In the lab, SiC (F-43m) shows a band gap of 2.2 eV (3C, bulk). At the r²SCAN+D3(BJ)-ATM level, 3C-SiC shows a theoretical largest energy gap near the Fermi level of 1.708 eV and a theoretical HOMO-LUMO gap of 1.708 eV. At the HSE06+D3(BJ)-ATM level, orthorhombic ZrSnHf2Si4O16 [Immm, orthorhombic] shows a theoretical largest energy gap near the Fermi level of 3.812 eV and a theoretical HOMO-LUMO gap of 3.812 eV. When Ba2ZrTiO6 (alloy, Pm-3m) is measured, the band gap is 3.3 eV (diffuse reflectance). According to r²SCAN0, cubic Ba2ZrTiO6 [Fm-3m, cubic] has a theoretical largest energy gap near the Fermi level of 4.996 eV and a theoretical HOMO-LUMO gap of 4.996 eV. At the PBEsol level, N_S (site 3 of 4) in rhombohedral Zn3Al2S6 [R3, rhombohedral] (1/18 substitution) (remark: doubtful) shows a theoretical largest energy gap near the Fermi level of 1.577 eV. According to HSE06, a neutral H interstitial in MgZnSe2 [P3m1] (36-atom cell) (remark: doubtful) has a theoretical largest energy gap near the Fermi level of 1.570 eV. At the PBE level, N_O (site 1 of 3) in monoclinic MgZnGeO4 [C2/m, monoclinic] (6.25% N doping) shows a theoretical largest energy gap near the Fermi level of 1.636 eV and a theoretical HOMO-LUMO gap of 0.142 eV. According to LDA, neutral Te_S in trigonal Mo2SSeTe2 [P3m1, trigonal] (supercell of 24 atoms) has a theoretical largest energy gap near the Fermi level of 0.402 eV and a theoretical HOMO-LUMO gap of 0.402 eV. At the HSEsol level, a substitutional vanadium impurity at the Mo site (site 3 of 3) in monoclinic WMo3S4Se4 [Cm, monoclinic] (8.33% V doping) shows a theoretical largest energy gap near the Fermi level of 0.941 eV and a theoretical HOMO-LUMO gap of 0.000 eV. At the HSE06@PBE level, N_O (site 3 of 3) in monoclinic HfSn3O8 [C2/m, monoclinic] (1/16 substitution) (remark: doubtful) shows a theoretical largest energy gap near the Fermi level of 3.090 eV. At the LDA level, an ultrathin sheet of Mo3SeS5 shows a theoretical largest energy gap near the Fermi level of 1.767 eV and a theoretical HOMO-LUMO gap of 1.767 eV. At the r2SCAN level, Bi_Cd in monoclinic CdHg2Te3 [Cm, monoclinic] (1/5 substitution) shows a theoretical largest energy gap near the Fermi level of 0.458 eV and a theoretical HOMO-LUMO gap of 0.000 eV. At the PBE level, neutral In_i in monoclinic ScIn2AlO6 [Cm, monoclinic] (supercell of 30 atoms) shows a theoretical largest energy gap near the Fermi level of 0.667 eV and a theoretical HOMO-LUMO gap of 0.000 eV. Experimentally, ScNbO4 (P2/c) has an optical gap of 4.8 eV (from a fit with excitons, not a Tauc plot, at room temperature, by diffuse reflectance, on a powder). According to PBE, neutral V_O (site 4 of 4) in orthorhombic ScNbO4 [Pmc21, orthorhombic] (supercell of 24 atoms) has a theoretical largest energy gap near the Fermi level of 2.285 eV and a theoretical HOMO-LUMO gap of 0.483 eV. At the PBE level, neutral V_Te (site 4 of 4) in triclinic CdZnTe2 [P1, triclinic] (supercell of 32 atoms) shows a theoretical largest energy gap near the Fermi level of 1.412 eV and a theoretical HOMO-LUMO gap of 1.412 eV. At the r2SCAN level, As_S in wurtzite MgS [P63mc, hexagonal] (6.25% As doping) shows a theoretical largest energy gap near the Fermi level of 2.444 eV and a theoretical HOMO-LUMO gap of 0.797 eV. At the r2SCAN level, GaAl5P3As3 [P3m1] shows a theoretical largest energy gap near the Fermi level of 1.689 eV and a theoretical HOMO-LUMO gap of 1.689 eV. Experiment gives undoped Zr3N4 (cubic Th3P4 type, I-43d) a band gap of 1.6 eV (direct; spectroscopy combined with theory, soft X-ray spectroscopy). According to PBE, a neutral F interstitial in Zr3N4 [I41/amd] (28-atom cell) has a theoretical largest energy gap near the Fermi level of 0.829 eV and a theoretical HOMO-LUMO gap of 0.000 eV. As measured, Al2SiO5 (P-1) has a band gap of 9.4 eV (kyanite, 300 K, normal-incidence specular reflectance). At the r²SCAN+rVV10 level, kyanite (Al2SiO5) [P-1] shows a theoretical largest energy gap near the Fermi level of 6.449 eV and a theoretical HOMO-LUMO gap of 6.449 eV. At the AM05 level, tetragonal HfZrO4 [P-4m2, tetragonal] shows a theoretical largest energy gap near the Fermi level of 4.217 eV and a theoretical HOMO-LUMO gap of 4.217 eV. According to LDA, monoclinic In5AlP6 [Pm, monoclinic] has a theoretical largest energy gap near the Fermi level of 1.008 eV and a theoretical HOMO-LUMO gap of 1.008 eV. According to mBJ, Al substituting for Si (site 4 of 5) in SnSi5C6 [P3m1] (1 in 15) has a theoretical largest energy gap near the Fermi level of 1.502 eV and a theoretical HOMO-LUMO gap of 0.000 eV. According to HSE06@PBE, rhombohedral InGaAl2Se6 [R3, rhombohedral] has a theoretical largest energy gap near the Fermi level of 0.909 eV and a theoretical HOMO-LUMO gap of 0.909 eV. At the PBEsol0 level, a neutral I-on-Cl antisite in Cs2ClI [R-3m] (28-atom cell) shows a theoretical largest energy gap near the Fermi level of 5.906 eV and a theoretical HOMO-LUMO gap of 5.906 eV. In the lab, LiF (Fm-3m) shows a band gap of 14.2 eV. According to HSE06@PBE, LiF has a theoretical largest energy gap near the Fermi level of 11.46 eV and a theoretical HOMO-LUMO gap of 11.46 eV. According to HSE06@PBE, neutral V_O (next to 2 Al) in monoclinic InGa2AlO6 [Cm, monoclinic] (supercell of 30 atoms) has a theoretical largest energy gap near the Fermi level of 3.019 eV and a theoretical HOMO-LUMO gap of 3.019 eV. In the lab, WO3 (P21/c) shows a band gap of 2.6 eV (bulk). At the PBE level, ReO3-type WO3 shows a theoretical largest energy gap near the Fermi level of 0.673 eV and a theoretical HOMO-LUMO gap of 0.673 eV. At the PBEsol level, C_N in cubic Mg4HfN4 [P-43m, cubic] (1/16 substitution) shows a theoretical largest energy gap near the Fermi level of 1.612 eV and a theoretical HOMO-LUMO gap of 0.000 eV. As measured, SnSSe (alloy, P-3m1) has a band gap of 1.59 eV (nanostructure, diffuse reflectance). According to optB88-vdW, trigonal SnSSe [P3m1, trigonal] has a theoretical largest energy gap near the Fermi level of 0.552 eV and a theoretical HOMO-LUMO gap of 0.552 eV. At the PBE+D3(BJ) level, O_N (site 1 of 2) in monoclinic AsPN2F4 [Cm, monoclinic] (1/6 substitution) shows a theoretical largest energy gap near the Fermi level of 2.551 eV and a theoretical HOMO-LUMO gap of 0.666 eV. According to HSE06@PBE, an ultrathin sheet of BiSbTe3 has a theoretical largest energy gap near the Fermi level of 1.167 eV and a theoretical HOMO-LUMO gap of 1.167 eV. Experimentally, Cs2O (R-3m) has a band gap of 2.0 eV (approximate). According to PBEsol, anti-CdCl2-type Cs2O [R-3m] has a theoretical largest energy gap near the Fermi level of 0.930 eV and a theoretical HOMO-LUMO gap of 0.930 eV. At the r2SCAN level, neutral V_Cs in cubic Cs2LiIrC6N6 [Fm-3m, cubic] (supercell of 32 atoms) shows a theoretical largest energy gap near the Fermi level of 5.825 eV and a theoretical HOMO-LUMO gap of 0.000 eV.